compound  symmetry  case  theory  remark  result  observed
diopside (CaMgSi2O6)  C2/c  -  AM05  -  cell volume per atom 11.1 Å³ per atom  volume 10.96 Å³/atom (297 K, diffraction)
beta-K2SO4-type dibarium silicate  -  -  PBE0  -  lattice parameter a 7.496 Å; b 5.807 Å; cell parameter along the c axis 10.285 Å  a = 7.513, b = 5.772, c = 10.225 Å (diffraction, on the paper's own axes)
molybdite (molybdic anhydride)  -  geometry: r2SCAN-rVV10  B3LYP  it relaxed far from the starting structure  computed smallest direct gap 4.56 eV  MoO3 (orthorhombic alpha-MoO3, Pnma): smallest direct gap 3.2 eV (nanostructure, diffuse reflectance spectroscopy)
Ba3V4O13  C2/c, #15  -  r²SCAN+D3  -  ε_inf 3.36  -
beta-NaFeO2-type zinc germanium dinitride  -  -  HSE06+D3  -  cell volume per atom 11.1 Å³ per atom  volume 11.40 Å³/atom (diffraction)
wulfenite (lead molybdenum oxide)  -  -  PBE+D3  D3 may have made this false  highest Γ phonon frequency (with NAC) 870 cm-1  -
blue gold (AuIn2)  -  -  revTPSS  -  isotropic shear modulus 21.6 GPa; aggregate Young's modulus 58.8 GPa; ν (polycrystalline) 0.363; C11 95.6 GPa; C12 59.8 GPa; C13 59.8 GPa  -
TiRh3  Pm-3m  -  DFT (LDA)  -  lattice parameter a 3.770 Å  a = 3.821 Å (AuCu3 type)
bismuthinite (bismuth sulphide)  -  -  DFT (r2SCAN)  -  cell volume per atom 26.1 Å³ per atom  volume 25.36 Å³/atom (diffraction)
β-magnesium molybdate  -  -  DFT (PBEsol)  -  cell volume per atom 13.4 Å³ per atom  volume 13.23 Å³/atom (293 K, diffraction)
LuCoC2  Amm2, #38  -  AM05  -  net magnetic moment μ 0.00 μB per atom  -
Ag2MoI4O14  C2/c  -  hybrid DFT (HSE06)  -  lattice parameter a 12.709 Å; b 5.818 Å; cell parameter along the c axis 17.729 Å; angle β between lattice vectors a and c 99.02 °  -
alpha-chromium sesquioxide  -  -  PBE0  -  isotropic shear modulus 127 GPa; aggregate Young's modulus 323 GPa; ν (polycrystalline) 0.276; C11 387 GPa; C12 158 GPa; C13 176 GPa  shear modulus 129 GPa, Young's modulus 283 GPa (bulk oxide), Poisson's ratio 0.266 (isotropic average of measured elastic constants), C11 374 GPa (single crystal), C12 148 GPa (single crystal), C13 175 GPa (eskolaite, 298 K)
orthorhombic YFO  Pnma, #62  -  revPBE+D3  -  formation energy from the elements -2.42 eV atom⁻¹  -
Ba2HgS5  Pnma  on the r2SCAN+rVV10 structure  CAM-B3LYP  -  computed smallest direct gap 5.57 eV  -
zinc-blende boron monophosphide  F-43m, #216  -  RPBE  -  static ε_r 9.2  static permittivity 11 (cubic, 298 K)
orthorhombic perovskite sodium magnesium trifluoride  -  -  HSEsol  -  formation energy from the elements -3.40 eV atom⁻¹  formation enthalpy -1702 kJ/mol, or -3.527 eV/atom (powder, 298 K, precipitation calorimetry)
chalcopyrite CdSnAs2  I-42d  -  AM05  -  cell volume per atom 28.2 Å³ per atom  -
szomolnokite (FeSO4·H2O)  C2/c, #15  -  PBE+D3  D3 may have made this false  spin magnetic moment of Fe 3.34 μB  -
scheelite-type lead tungsten oxide  I41/a, #88  geometry: r2SCAN  PBE0  -  computed E_g 5.15 eV  band gap 3.9 eV (scheelite)
delafossite copper indium oxide  -  -  LAK  -  lattice parameter a 3.354 Å; cell parameter along the c axis 17.480 Å  a = 3.29, c = 17.39 Å (3-layer polytype, powder)
Cs2W3O9(TeO3)  P63, #173  -  rev-vdW-DF2  -  C33 52.2 GPa; C44 21.7 GPa; C66 49.2 GPa  -
manganese bismuth telluride (Bi2MnTe4)  R-3m, #166  -  PBE+D3  D3 may have made this false; the highest polar mode's  zone-center TO phonon frequency 151 cm-1  -
NaNO2  Imm2  -  revTPSS  -  cell volume per atom 13.8 Å³ per atom  volume 13.92 Å³/atom (diffraction)
α-diiron trioxide  R-3c, #167  -  B3LYP  -  formation energy from the elements -1.78 eV atom⁻¹  formation enthalpy -825.5 kJ/mol (298 K)
YNiGe3  Cmmm, #65  -  vdW-DF2  -  formation energy from the elements -0.40 eV atom⁻¹  -
Pb2Nb2O3(SeO3)4  C2/c, #15  -  r²SCAN0  -  cell volume per atom 15.5 Å³ per atom  volume 15.45 Å³/atom (293 K, diffraction)
CsCeCdSe3  Cmcm  -  hybrid DFT (HSE06)  -  computed E_g 3.08 eV  band gap 2.4 eV (orthorhombic)
scheelite-type BaMoO4  I41/a  -  PBE+D3  the highest polar mode's  zone-center TO phonon frequency 795 cm-1  -
scacchite (MnCl2)  R-3m  -  revPBE  -  spin magnetic moment of Mn 4.41 μB  -
spinel cadmium selenochromite  -  geometry: r2SCAN  DFT (PBEsol)  on the structure from r²SCAN  ε_inf 13.3  electronic permittivity 11 (spinel, 295 K)
ZrIrSn  P-62c, #190  -  DFT (r2SCAN)  -  lattice parameter a 7.346 Å; cell parameter along the c axis 7.404 Å  a = 7.321, c = 7.322 Å (single crystal, single-crystal X-ray diffraction)